Simulation summary

PBE gives the (11-20) surface plane of layered hexagonal AlN (6.6 Å film) a computed min. direct gap of 2.163 eV. In experiments on AlN (F-43m), the smallest direct gap is 5.93 eV (film, spectroscopic ellipsometry).
PBE predicts that the (110) surface plane of Hf2 I1 Mg1 N3 (No. 123) (11.2 Å film) has a surface energy of 0.50 J/m^2.
PBE gives neutral tellurium on the carbon site (Te_C) in C2 Te1 Zn5 (No. 157) (under -2% of biaxial strain in the (0001) plane (on the ordered crystal's own axes), 24-atom cell, from the pure elements) an E_f of 0.52 eV.
PBE predicts that the (10-10) surface plane of Co1 Rh1 (No. 194) (9.2 Å film) has a net magnetic moment μ of 1.24 μ_B/atom.
PBE predicts that a neutral vacancy on the nitrogen sublattice (V_N) (site 2 of 4) in Ge1 N4 Si2 (No. 11) (28-atom cell) (remark: doubtful) has a net spin magnetization integrated over the cell of 0.498 μB and a maximum local spin moment of 0.072 μB.
PBE predicts that a free-standing 2D crystal of ordered WSe1.5Te0.5 (No. 12) (2 layers) has an ionization potential of 4.44 eV.
r2SCAN predicts that the (110) surface plane of C2 Li4 N3 P1 (No. 38) (8.0 Å film) (remark: doubtful: it includes the strain energy of another functional's geometry) has a surface energy of 0.14 J/m^2.
HSE06@PBE gives C1 O2 Si2 (No. 119) a computed VBM–CBM gap of 3.96 eV.
PBEsol+D3 gives AlB5P5N (P31m) (remark: doubtful: it includes the strain energy of another functional's geometry) a mixing energy relative to Al6P5N and B6P5N in the P31m structure of 121.9 meV per atom.
SCAN predicts that the (110) surface plane of Ga1 P1 (9.6 Å film) has a computed VBM–CBM gap of 1.20 eV. In experiments on bulk Ga1 P1 (F-43m), the band gap is 2.24 eV (300 K).
r2SCAN gives the (100) surface plane of Co1 Fe1 Ni1 (No. 12) (5.9 Å film) (remark: doubtful) an electron work function of 4.85 eV.
PBEsol gives the (10-10) surface plane of Al2 Ga3 N6 Sc1 (No. 157) (9.7 Å film) an electron affinity (EA) of 3.72 eV.
PW91 predicts that Mo3Al (Immm) has an electronic DOS in a window of about ±0.2 eV centered on the Fermi energy of 0.776 states/eV per atom and a ⟨v_F⟩ of 3.675 10⁵ m/s.
PBE predicts that C1 Hf1 N1 Ta1 (No. 160) has an electronic DOS in a window of about ±0.4 eV centered on the Fermi energy of 0.283 states/eV per atom.
PBE predicts that the (11-20) surface plane of Ir1 Ru1 (No. 187) (5.4 Å film) has an electronic DOS in a window of about ±0.2 eV centered on the Fermi energy of 1.562 states/eV per atom.
LDA predicts that a neutral vacancy on the germanium sublattice (V_Ge) in TiSi2-type TiGe2 (36-atom cell, Ti-rich) has an E_f of 1.18 eV.